Within HSE06 hybrid DFT, Ti substituting for Nb in ScGeNbO6 in P42nm (1 in 4) is found to have a computed maximum bandgap in the neighbourhood of the Fermi energy of 3.411 eV and a computed energy gap between occupied and unoccupied states of 0.000 eV.
Within HSE06 hybrid DFT, Hf substituting for Sn in stannite Cu2CdSnSe4 in I-42m (1 in 4) is found to have a computed maximum bandgap in the neighbourhood of the Fermi energy of 0.986 eV and a computed energy gap between occupied and unoccupied states of 0.986 eV. Experiment gives undoped Cu2CdSnSe4 (I-42m) a band gap of 0.89 eV.